We ran DFT-r2SCAN on TiSi2O6 in C2, no. 5 and found that its mean distance from the Ti site to its 4 nearest neighbours is 1.809 Å.
We ran PET-MAD-S 1.6 (machine-learned potential) on HfGeZr2S8 in C222, no. 21 (remark: without LO-TO splitting) and found that its top optical phonon is 426 cm-1.
When Ca2BiTaO6 in P4/mmm (on the lattice of Sr2BiTaO6) is calculated with LAK, the density of states within about 0.2 eV of the Fermi level is 0.085 states/eV per atom.
We ran DFT-r2SCAN on L12 YTl3 and found that its Poisson's ratio (Hill average) is 0.352, its longitudinal speed of sound in a polycrystal is 2.688 km/s, its transverse speed of sound in a polycrystal is 1.284 km/s and its elastic Debye temperature is 144.7 K.
We ran PET-MAD-S 1.6 (machine-learned potential) on TeMoO6 in P4/mmm, no. 123 and found that its volume is 13.6 Å³/atom.
We ran DFT-PBE on Sr2HfSnO6 in P4/mcc, no. 124 (remark: doubtful: it includes the strain energy of another functional's geometry) and found that its energy of formation is -2.75 eV/atom.
We ran PBE+D3(BJ) on AlB5N5P in P3m1, no. 156 (at 8 GPa) and found that its volume is 8.3 Å³/atom.
We ran PET-OMat-S (machine-learned potential) on Ga2NP in Pmn21 and found that its energy of formation is -0.26 eV/atom.
When TaTiW2 in F-43m, no. 216 is calculated with SevenNet-0 (machine-learned potential), the bulk modulus is 234 GPa.
We ran DFT (LDA) on cubic Li3Bi in Fm-3m, no. 225 and found that its shear modulus (Hill average) is 27.04 GPa, its Young's modulus (Hill average) is 63.94 GPa, its elastic constant C11 is 48.28 GPa, its elastic constant C12 is 26.15 GPa and its elastic constant C44 is 48.44 GPa.
When Cd2PI in R3m, no. 160 is calculated with mBJ, the mean electron mass is 0.20 m_e.
We ran DFT-PBEsol on ordered Sn0.75Ge0.25O2 in Pmmm, no. 47 and found that its mean electron mass is 0.18 m_e.
When PbBi2RuO6 in Pmm2 is calculated with DFT-r2SCAN, the density of states within about 0.2 eV of the Fermi level is 0.192 states/eV per atom.
We ran DFT-PBE on HfTa2Fe in P4/mmm, no. 123 and found that its net moment is 0.14 μB/atom.
We ran SevenNet-l3i5 (machine-learned potential) on GaP (remark: without LO-TO splitting) and found that its top optical phonon is 290 cm-1. Measurements on GaP (F-43m) find a highest zone-centre phonon of 364.8 cm⁻¹ (far-infrared ellipsometry).
When ZrSiC2 in P3m1, no. 156 (P3m1 order with 25% unlike pairs) is calculated with PET-OMat-S (machine-learned potential), the energy of formation is -0.06 eV/atom.